First-principles data

crystal	symmetry	system	functional	remark	result	lab value
trilithium bismuthide	P63/mmc	+0.8% uniaxial strain parallel to [11-20]	DFT (LDA)	-	mean atomic volume 20 Å³ per atom	-
PbAl2ZrO6	P4/mmm	using the BaAl2ZrO6 cell parameters	PW91	-	direction-averaged hole mass mh (harmonic mean) 2.033 m_0	-
ordered Mg0.75Zn0.25SiN2	P1	-	PBE0	-	calculated direct gap Eg,dir 6.422 eV	-
CoCu2Al	R-3m	-	DFT (LDA)	-	electronic density of states near the Fermi level (within about 0.2 eV) 0.768 states/eV per atom; average Fermi velocity 3.234 10⁵ m/s; spin polarization near the Fermi level -47.60 %; maximum atom-resolved spin moment 1.476 Bohr magnetons	-
In6SbAs5	P3m1	-1% uniaxial strain parallel to [0001]	GFN1-xTB (tight binding)	-	mean atomic volume 29 Å³ per atom	-
BaMnO2S	P4/mmm	-	CHGNet 0.3.0 (machine-learned potential)	-	frequency of the lowest Γ-point optical mode (negative values denote imaginary frequencies) -91.70 cm^-1	-
ordered Cu3Ta0.5Nb0.5Te4	P-42m	ε_biax = -0.8% in the (110) plane	PET-MAD-S 1.6 (machine-learned potential)	-	mean atomic volume 26 Å³ per atom	-
ZrVRe	Imma	-	PET-OMAD-S (machine-learned potential)	-	formation energy -0.3 eV per atom	-
titanium monosilicide	Cmmm	ε_biax = +0.75% in the (001) plane	DFT-PBEsol	-	electronic density of states near the Fermi level (within about 0.2 eV) 0.549 states/eV per atom; strain-induced change in total energy 1.110 meV atom⁻¹; mean biaxial stress (tension positive) 1.638 GPa	-
tritin tetranitride	P63	-	DFT-PBEsol	-	formation energy 0.2 eV per atom	-
SnSeTe	-	isolated sheet	rVV10	-	electronic density of states near the Fermi level (within about 0.2 eV) 0.352 states/eV per atom	-
Ga3PAsSb	P3m1	-	DFT-r2SCAN	-	B0 67 GPa	-
Nb3TiC3Si	P3m1	-	DFT-PBEsol	-	electronic density of states near the Fermi level (within about 0.4 eV) 0.393 states/eV per atom	-
LaTiPt2	Fm-3m	-	DFT-PBEsol	not the ground state	mean atomic volume 20 Å³ per atom	-
InAl4P5	R3m	+0.5% uniaxial strain along [0001]	DFT-PBE	-	average electron effective mass 0.34 m_0	-
Zr2TiGeO8	Cm	-2.4% biaxial strain in the (010) plane	DFT (LDA)	doubtful	average electron effective mass 4.45 m_0	-
Ba3In2O5F2	I4/mmm	-	DFT (LDA)	-	mean atomic volume 16 Å³ per atom	-
FeCo3	Pm-3m	-	optB88-vdW	-	electronic density of states near the Fermi level (within about 0.2 eV) 1.076 states/eV per atom; spin polarization near the Fermi level -64.42 %; maximum atom-resolved spin moment 2.608 Bohr magnetons	-
TaCoAl10	R-3	ε_biax = -0.8% in the (0001) plane	EAM (force field)	doubtful: it relaxed to a cell whose proportions differ from the given one's by over 8%	strain-induced change in total energy 1.176 meV atom⁻¹; mean biaxial stress (tension positive) -1.467 GPa	-
Ta6ZrC7	Immm	-	DFT-r2SCAN	-	electronic density of states near the Fermi level (within about 0.4 eV) 0.291 states/eV per atom	-
2H-CuAlO2	P63/mmc	-2.4% biaxial strain in the (0001) plane	DFT-PBE	-	ε⊥ (normal to the (0001) plane) 0.742 %	-
ordered In0.5Ga0.25Al0.25Sb	Pmm2	-1.5% uniaxial strain parallel to [010]	DFT-r2SCAN	-	mean atomic volume 32 Å³ per atom	-
ordered Zr0.5Ti0.5S2	P-4m2	-	DFT-PBEsol	-	mean atomic volume 19 Å³ per atom	-
TaVO5	Cmmm	at 1.5 GPa	DFT-PBEsol	-	electronic density of states near the Fermi level (within about 0.4 eV) 0.143 states/eV per atom	-
ordered Ta0.5Nb0.5O2	Cmmm	-	SevenNet-0 (machine-learned potential)	-	B0 215 GPa	-
cubic RbPbI3	Pm-3m	-	DFT (LDA)	-	single-crystal elastic constant C44 2.88 GPa; ν (Hill average) 0.331; polycrystalline longitudinal sound velocity 2.491 km/s; vt (polycrystal) 1.253 km/s; elastic-constant Debye temperature TD 116.8 K	-
ordered Hf0.5Zr0.5S0.5Se1.5	P3m1	-	optB88-vdW	without LO-TO splitting	highest optical phonon frequency at Γ 310 cm^-1	-
Ca3FeN3	P63/m	+1% biaxial strain in the (0001) plane	DFT-PBEsol	-	lattice parameter a 7.178 Å; lattice constant c 4.907 Å; ρ 3.308 g/cm³; mean nearest-neighbour (NN) spacing 2.053 Å; smallest first-neighbour distance of calcium 2.457 Å; largest Ca–ligand distance in the first coordination shell 2.608 Å	-
Ru2Ir2Co	R3m	+4.5% uniaxial strain parallel to [0001]	DFT-r2SCAN	-	net magnetic moment μ 0.5 μB/atom	-
CaTmMn2O6	Pmc21	-	PBE+U	-	mean atomic volume 11 Å³ per atom	-
AuCu3-type YSn3	Pm-3m	-	DFT-PBEsol	-	ρ 7.411 g/cm³; mean nearest-neighbour (NN) spacing 3.279 Å; lattice parameter a 4.637 Å; mean bond length between the Y site and its 12 nearest neighbours 3.279 Å	a = 4.667 Å (experimental value quoted from Kawashima et al.)
Pd2CoNiGe2	P-6m2	-	revPBE	-	electronic density of states near the Fermi level (within about 0.2 eV) 0.588 states/eV per atom	-